compound & symmetry & system & functional & remark & result & experiment \\
\hline
B2 AgMg & - & - & PBE & - & mean atomic volume 19 Å^3/atom & volume = 17.64 Å³/atom (diffraction) \\
tetragonal ordered Si1.5Ge0.5C & I-4m2 & ε_biax = -4.5% in the (001) plane & PBEsol & doubtful & strain energy per atom 41.21 meV/atom & - \\
SiPb & I-4m2 & - & PBE & - & ΔHf 0.6 eV per atom & - \\
tetragonal O6Rb2VW & P4/mmm & - & PBE+U & - & largest local spin magnetic moment μ_spin 1.330 μ_B & - \\
Sn3VS8 & Pmm2 & - & LDA & - & net spin moment 0.0 μB per atom & - \\
hexagonal tungsten disilicide & - & - & PBE & - & mean atomic volume 14 Å^3/atom & WSi2 (I4/mmm): volume = 13.48 Å³/atom (diffraction) \\
monoclinic GeHf2N4 & P21/m & - & PBE & - & mean atomic volume 15 Å^3/atom & - \\
monoclinic ordered Sn0.5Si0.5O2 & P21 & - & rigid-ion Morse (force field) & doubtful: it relaxed to a cell whose proportions differ from the given one's by over 8% & K0 23 GPa & - \\
Hg4TeSe3 & P-43m & - & Stillinger-Weber (force field) & - & lowest ω_opt(Γ) (< 0 if imaginary) 58.31 1/cm & - \\
monoclinic Hf2ReS5Se3W & Pm & - & r2SCAN+D3(BJ) & - & electronic density of states near the Fermi level (within about 0.4 eV) 0.345 states/eV per atom & - \\
hexagonal CaPd5 & P6/mmm & in the unit cell of CaCu5 & PBE & - & K0 273 GPa & - \\
ZnCdGa4Se8 & C2 & - & r2SCAN & - & average distance from the Ga site to its 4 nearest neighbors 2.424 Å & - \\
hexagonal vanadium diboride & - & +1.6% strain applied along the [1-100] axis & r2SCAN & - & mean atomic volume 8 Å^3/atom & unstrained VB2 (P6/mmm): volume = 7.82 Å³/atom (diffraction) \\
rhombohedral BaO8Sr2TiW & R3m & - & r2SCAN & - & calculated smallest valence-to-conduction band gap at the same k-point 3.870 eV & - \\
monoclinic ordered Ge2.5Sn0.5N4 & Pm & - & PET-MAD-S 1.6 (machine-learned potential) & without LO-TO splitting & maximum zone-center phonon frequency (no LO-TO splitting) 935 1/cm & - \\
tetragonal KNiPS4 & P42/mnm & ε_biax = +1% in the (001) plane & r2SCAN & - & CBM effective mass 1.11 m_0 & - \\
monoclinic PdPtSe4 & P21/c & (001) in-plane biaxial strain of +1%, no out-of-plane cell relaxation & optB88-vdW & doubtful: the gap is so narrow that the bands may be crossed or inverted & calculated band gap Eg 0.1 eV & - \\
CaMn4O8 & R-3m & +1% biaxial strain in the (0001) plane, other dimensions held & PBEsol & - & electronic density of states near the Fermi level (within about 0.4 eV) 0.410 states/eV per atom; near-EF spin polarization -96.90 %; largest local spin magnetic moment μ_spin 2.133 μ_B; strain energy per atom 2.574 meV/atom; average in-plane normal stress (+ tensile, − compressive) 3.373 GPa & - \\
NaW7 & P-4m2 & -1.5% biaxial strain in the (110) plane & PBE & - & relative change in the (110) interplanar spacing 1.802 % & - \\
rhombohedral strontium nitride iodide (Sr2NI) & R-3m & - & PBE & without LO-TO splitting & maximum zone-center phonon frequency (no LO-TO splitting) 341 1/cm & - \\
double perovskite La2MgO6Zr & - & - & PBEsol & - & ΔHf -3.4 eV per atom & - \\
ErVC2 & R-3m & on the lattice of ErNbC2 & r2SCAN & doubtful: the cell isn't fully relaxed & N(EF) 1.724 states/eV per atom; ⟨vF⟩ 1.003 10⁵ m/s; near-EF spin polarization -90.38 %; largest local spin magnetic moment μ_spin 2.906 μ_B & - \\
orthorhombic Ge2MoSi2W & Amm2 & - & PET-OMAD-S (machine-learned potential) & - & lowest ω_opt(Γ) (< 0 if imaginary) 108.2 1/cm & - \\
rhombohedral CdO6Sn2Zn & R3 & - & MACE-MPA-0 (machine-learned potential) & - & mean atomic volume 13 Å^3/atom & - \\
Al2O3 & R-3 & -1% uniaxial strain along [0001] & r2SCAN & - & calculated band gap Eg 6.8 eV & unstrained Al2O3 (phase not stated): band gap = 8.7 eV (approximate value) \\
B2S2Te & I41md & - & HSE06 & - & calculated band gap Eg 2.7 eV & - \\
monoclinic silicon dioxide (SiO2) & Cc & external pressure of 2 GPa & PBE+D3(BJ) & doubtful & harmonic average of the effective mass of holes over crystal directions 2.710 m_0 & - \\
trigonal silicon diselenide (SiSe2) & P3121 & - & LDA & - & calculated smallest valence-to-conduction band gap at the same k-point 1.495 eV & - \\
cadmium metagermanate ilmenite & - & - & LAK & - & calculated smallest valence-to-conduction band gap at the same k-point 2.678 eV & - \\
Ga7P4As2Sb & Cm & - & SevenNet-l3i5 (machine-learned potential) & - & GH 33.79 GPa; Young's modulus (Voigt–Reuss–Hill average) 86.22 GPa; polycrystalline Poisson's ratio ν (Hill average) 0.276; empirical Vickers hardness estimate 5.102 GPa; longitudinal wave speed cL in a polycrystal 4.864 km/s; S-wave velocity of the polycrystalline material 2.705 km/s & - \\
cubic perovskite STO & - & external pressure of 4 GPa & HSE03 & - & calculated smallest valence-to-conduction band gap at the same k-point 3.346 eV & SrTiO3 (cubic perovskite, Pm-3m) at ambient pressure: smallest direct gap = 3.77 eV (single crystal, 300 K, spectroscopic ellipsometry) \\
tetragonal Al2Pt8Te & P4/mmm & - & SevenNet-0 (machine-learned potential) & - & K0 148 GPa & - \\